First-principles data

compound & space group & case & experiment & theory & remark & mean atomic volume [Å^3/atom] \\
\hline
CoPt$_{3}$Ge$_{4}$ & Pm & - & - & SevenNet-l3i5 (machine-learned potential) & - & 16 \\
wurtzite BeO & P63mc & -1.6% uniaxial strain along [0001] & unstrained BeO (P63mc): volume 6.90 Å³/atom (diffraction) & PET-OMAD-S+D3(BJ) (machine-learned potential) & - & 7 \\
InGa$_{3}$O$_{6}$ & Cm & at 4.5 GPa & - & GFN1-xTB (tight binding) & - & 12 \\
Rb$_{2}$MnV$_{2}$O$_{7}$ & P$\bar{4}$2$_{1}$m & - & - & PBE+U & - & 19 \\
Mn$_{2}$TiO$_{4}$ & Fd$\bar{3}$m & at 10 GPa & Mn2TiO4 (Fd-3m) at ambient pressure: volume 11.67 Å³/atom (diffraction) & PBEsol & - & 11 \\
GaAl$_{2}$Sb$_{3}$ & Cc & - & - & SevenNet-l3i5+D3(BJ) (machine-learned potential) & - & 29 \\
Au$_{2}$CoAl & P3m1 & at 2.5 GPa & - & PBEsol & - & 15 \\
HfZr2TiO8 & I-42m & -3% biaxial strain in the (110) plane & - & MACE-MPA-0 (machine-learned potential) & - & 11 \\
LiCrO$_{2}$ & C2/m & - & LiCrO2 (R-3m): volume 8.76 Å³/atom (diffraction) & PBE & - & 9 \\
Sc$_{3}$Co$_{5}$B$_{2}$ & P4/mbm & - & - & PBE & - & 12 \\
tetragonal BaTiO3 & P4mm & - & volume 12.85 Å³/atom (diffraction) & LDA & - & 12 \\
WSi$_{2}$C$_{3}$ & P3m1 & - & - & SevenNet-l3i5 (machine-learned potential) & - & 11 \\
BiSbTe3 & R3m & - & - & PBEsol & - & 31 \\
CoMn & P$\bar{6}$m2 & - & - & PBE & doubtful & 10 \\
In$_{4}$AlP$_{2}$Sb$_{3}$ & Imm2 & +1% biaxial strain in the (001) plane & - & PBEsol & - & 30 \\
Sr$_{3}$Ca$_{3}$Au$_{2}$Hg$_{2}$ & Amm2 & -1% biaxial strain in the (001) plane & - & PBEsol & - & 30 \\
ZrSi2O6 & C2 & +2% uniaxial strain along [100] & - & WC & - & 16 \\
InAlP$_{2}$ & P$\bar{4}$m2 & - & - & MACE-MPA-0 (machine-learned potential) & - & 23 \\
GaAlAs2 & P3m1 & - & - & r2SCAN & - & 23 \\
CdZnS$_{2}$ & P3m1 & -2.4% biaxial strain in the (0001) plane & - & PET-OMat-S+D3(BJ) (machine-learned potential) & - & 22 \\
matlockite (PbFCl) & P4/nmm & - & volume 20.32 Å³/atom (diffraction) & r2SCAN & - & 20 \\
V2S5 & I4/mmm & - & - & r2SCAN & - & 29 \\
ZrTiC$_{2}$ & Pmmn & - & - & PET-OMat-S (machine-learned potential) & - & 12 \\
Hf2TaGeO8 & Pmm2 & - & - & PBEsol & - & 11 \\
In$_{2}$GaAlS$_{6}$ & P$\bar{6}$m2 & - & - & AM05 & - & 21 \\
MgZrOs$_{2}$C$_{4}$ & P4mm & - & - & PET-OMAD-S (machine-learned potential) & - & 12 \\
Sn$_{3}$GeO$_{8}$ & C2/m & - & - & CHGNet 0.3.0+D3(BJ) (machine-learned potential) & - & 12 \\
zinc-blende CdS & F$\bar{4}$3m & - & volume 24.81 Å³/atom (diffraction) & PBE & - & 26 \\
Mg$_{2}$ZnS$_{2}$Se & Cm & - & - & LDA & - & 22 \\
Cd$_{2}$TeSe & P$\bar{4}$m2 & -1.2% biaxial strain in the (110) plane & - & r2SCAN & - & 32 \\
tetragonal PbTiO$_{3}$ & P4mm & +2% biaxial strain in the (110) plane & unstrained PbTiO3 (P4mm): volume 12.63 Å³/atom (diffraction) & PBEsol & - & 13 \\
CoVSe$_{4}$ & Cmmm & - & - & PET-MAD-S 1.6 (machine-learned potential) & - & 19 \\